## CaAs3 [P-1]
DFT (r2SCAN) results
average volume per atom: 23.4 Å³ per atom
measured: volume 22.86 Å³/atom (diffraction)

## tetragonal Cr<sub>2</sub>MnF<sub>8</sub> [I-42m, No. 121], at 600 K
r2SCAN+U results
cubic-to-harmonic force ratio in percent at classical thermal displacements: 24
percent of heat-carrying phonon scattering due to four-phonon processes: 24
Wigner coherence term as a percentage of total κ<sub>L</sub>: 28